How well do first-principles methods describe (NH4)2FeF5·H2O (Pbcn)?

Volume. Calculations give 8.66 Å³/atom with r²SCAN+U+rVV10. In the lab it is 8.93 Å³/atom (diffraction).

Curie-Weiss temperature. Calculations give -11 K with r²SCAN+U+rVV10. Experiment gives -8.5 K (magnetic susceptibility).